- BaAg2Ga in R-3m: PBEsol (remark: doubtful) resistivity from phonons at 300 K (in the basal plane) 57.73 μΩ cm, resistivity from phonons at 300 K (along c) 526.4 μΩ cm, electron-phonon coupling constant λ 2.475, electrons' mean free path at 300 K 2.130 nm
- molybdenum mononitride (MoN) in P63/mmc, at a pressure of 3 GPa: PBEsol resistivity from phonons at 300 K (in the basal plane) 10.68 μΩ cm, resistivity from phonons at 300 K (along c) 41.30 μΩ cm, electron-phonon coupling constant λ 0.619, electrons' mean free path at 300 K 5.647 nm
- Sc2SbP in P63/mmc: r2SCAN resistivity from phonons at 300 K (in the basal plane) 21.64 μΩ cm, resistivity from phonons at 300 K (along c) 44.77 μΩ cm, electron-phonon coupling constant λ 0.171, electrons' mean free path at 300 K 13.19 nm
- CaPdRhP2 in I-4m2, fixed CaPdNiP2 cell: r2SCAN resistivity from phonons at 300 K (in the basal plane) 44.21 μΩ cm, resistivity from phonons at 300 K (along c) 13.11 μΩ cm, electron-phonon coupling constant λ 0.370, electrons' mean free path at 300 K 9.036 nm
- hafnium indium carbide (Hf2InC) in R-3m: PBEsol resistivity from phonons at 300 K (in the basal plane) 9.144 μΩ cm, resistivity from phonons at 300 K (along c) 40.06 μΩ cm, electron-phonon coupling constant λ 0.182, electrons' mean free path at 300 K 16.27 nm; vs measured: Hf2InC (P63/mmc): resistivity 20 μΩ cm (polycrystal, 295 K), resistivity 19 μΩ cm (300 K)
- Ca2ZnGa3Al4 in P-4m2: r2SCAN resistivity from phonons at 300 K (in the basal plane) 16.72 μΩ cm, resistivity from phonons at 300 K (along c) 135.2 μΩ cm, electron-phonon coupling constant λ 0.365, electrons' mean free path at 300 K 11.83 nm
- CuSnTe2 in R-3m: r2SCAN resistivity from phonons at 300 K (in the basal plane) 26.61 μΩ cm, resistivity from phonons at 300 K (along c) 23.66 μΩ cm, electron-phonon coupling constant λ 0.500, electrons' mean free path at 300 K 8.981 nm
- MoAgGa2 in P4/mmm: r2SCAN resistivity from phonons at 300 K (in the basal plane) 26.27 μΩ cm, resistivity from phonons at 300 K (along c) 20.92 μΩ cm, electron-phonon coupling constant λ 0.599, electrons' mean free path at 300 K 7.003 nm
- Y4Pt3Pd in P4/mmm: r2SCAN resistivity from phonons at 300 K (in the basal plane) 12.01 μΩ cm, resistivity from phonons at 300 K (along c) 11.54 μΩ cm, electron-phonon coupling constant λ 0.382, electrons' mean free path at 300 K 8.608 nm
- PtAu in P4/nmm: PBEsol resistivity from phonons at 300 K (in the basal plane) 9.316 μΩ cm, resistivity from phonons at 300 K (along c) 12.06 μΩ cm, electron-phonon coupling constant λ 0.409, electrons' mean free path at 300 K 11.72 nm; vs measured: Au0.5Pt0.5 (alloy): resistivity 43.5 μΩ cm (quenched single-phase solid solution, approximate maximum near 50% Au)
- ScTiZn in P4/nmm: r2SCAN resistivity from phonons at 300 K (in the basal plane) 42.38 μΩ cm, resistivity from phonons at 300 K (along c) 121.9 μΩ cm, electron-phonon coupling constant λ 0.332, electrons' mean free path at 300 K 3.583 nm
- Ti2ZrZn3 in P4/mmm, fixed Ti2NbZn3 cell: r2SCAN (remark: doubtful) resistivity from phonons at 300 K (in the basal plane) 19.05 μΩ cm
- Cu3Ni in P63/mmc: r2SCAN resistivity from phonons at 300 K (in the basal plane) 3.681 μΩ cm, resistivity from phonons at 300 K (along c) 3.157 μΩ cm, electron-phonon coupling constant λ 0.116, electrons' mean free path at 300 K 24.97 nm; vs measured: Cu0.75Ni0.25 (alloy, Fm-3m): resistivity 30.6 μΩ cm (polycrystal, 293 K, annealed, nominal composition)
- Nb5V2 in R-3m: r2SCAN resistivity from phonons at 300 K (in the basal plane) 41.40 μΩ cm, resistivity from phonons at 300 K (along c) 39.00 μΩ cm, electron-phonon coupling constant λ 1.331, electrons' mean free path at 300 K 1.745 nm
- BaRh2Zn in R-3m: PBEsol (remark: doubtful) resistivity from phonons at 300 K (in the basal plane) 41.36 μΩ cm, resistivity from phonons at 300 K (along c) 135.8 μΩ cm, electron-phonon coupling constant λ 0.237, electrons' mean free path at 300 K 10.90 nm
- C40 NbSi2 in P6422: r2SCAN resistivity from phonons at 300 K (in the basal plane) 40.65 μΩ cm, resistivity from phonons at 300 K (along c) 21.74 μΩ cm, electron-phonon coupling constant λ 0.369, electrons' mean free path at 300 K 7.769 nm; vs measured: resistivity 39.2 μΩ cm (CrSi2 type, single crystal, in the basal plane, 298 K), resistivity 22.01 μΩ cm (single crystal, along c, 293 K)
- Ta2MoLi in P4/mmm, fixed Ta2MoZn cell: r2SCAN resistivity from phonons at 300 K (in the basal plane) 25.07 μΩ cm, resistivity from phonons at 300 K (along c) 31.15 μΩ cm, electron-phonon coupling constant λ 0.767, electrons' mean free path at 300 K 4.067 nm
- Sc3ZnAl2 in P4/mmm: r2SCAN (remark: doubtful) resistivity from phonons at 300 K (in the basal plane) 18.97 μΩ cm, resistivity from phonons at 300 K (along c) 29.51 μΩ cm, electron-phonon coupling constant λ 0.200, electrons' mean free path at 300 K 9.318 nm
- TiWN in P31m: r2SCAN resistivity from phonons at 300 K (in the basal plane) 56.10 μΩ cm, resistivity from phonons at 300 K (along c) 27.49 μΩ cm, electron-phonon coupling constant λ 0.446, electrons' mean free path at 300 K 4.200 nm
- LaRuNiP2 in I-4m2: r2SCAN resistivity from phonons at 300 K (in the basal plane) 119.1 μΩ cm, resistivity from phonons at 300 K (along c) 217.1 μΩ cm, electron-phonon coupling constant λ 1.002, electrons' mean free path at 300 K 1.798 nm
- Ti2W2N3 in I4/mmm: r2SCAN resistivity from phonons at 300 K (in the basal plane) 23.10 μΩ cm, resistivity from phonons at 300 K (along c) 19.70 μΩ cm, electron-phonon coupling constant λ 0.620, electrons' mean free path at 300 K 4.838 nm
- Mg6In2O in P4/mmm: r2SCAN resistivity from phonons at 300 K (in the basal plane) 17.39 μΩ cm, resistivity from phonons at 300 K (along c) 16.39 μΩ cm, electron-phonon coupling constant λ 0.513, electrons' mean free path at 300 K 8.918 nm
- Au4CuSi in P4/mmm: r2SCAN (remark: doubtful: the k-mesh, or the interpolation on it, may be too coarse) resistivity from phonons at 300 K (in the basal plane) 11.68 μΩ cm, resistivity from phonons at 300 K (along c) 15.17 μΩ cm, electron-phonon coupling constant λ 0.604, electrons' mean free path at 300 K 7.898 nm
- Mg3Ir2RhSi3 in P-62m: r2SCAN (remark: doubtful) resistivity from phonons at 300 K (in the basal plane) 35.35 μΩ cm, resistivity from phonons at 300 K (along c) 69.18 μΩ cm, electron-phonon coupling constant λ 3.264, electrons' mean free path at 300 K 5.721 nm